| crystal | space group | functional | bulk modulus [GPa] | observed |
|---|---|---|---|---|
| ErVO4 | I41/a | r2SCAN+rVV10 | 171 | bulk modulus = 158 GPa (high-pressure powder XRD in methanol-ethanol) |
| orthorhombic CuLaBaS3 | Pnma, No. 62 | r2SCAN | 65 | - |
| monoclinic Rh3NiY4 | Pm, No. 6 | r2SCAN | 94 | - |
| triclinic NbCuO3F | P-1, No. 2 | r2SCAN+rVV10 | 118 | - |
| rhombohedral In2C3N6 | R-3c, No. 167 | r2SCAN+rVV10 | 81 | - |
| cubic SrTe2 | Pa-3, No. 205 | r2SCAN+rVV10 | 29 | - |
| Hf3NiC | Cmcm | r2SCAN | 167 | - |
| orthorhombic In2AuNa | Cmcm, No. 63 | r2SCAN | 52 | - |